Computed values

Formula, Symmetry, Case, Theory, Result, experimental value
SiO2, P6222, -, rigid-ion Morse (force field), mean atomic volume 13.8 Å³ per atom, volume = 13.23 Å³/atom (diffraction)
Se₂V, P3̄m1, under +1.5% of biaxial strain in the (0001) plane, LDA, average DOS within approximately ±0.4 eV of the Fermi level 0.679 states/eV per atom; largest atomic spin magnetic moment 0.521 Bohr magnetons, -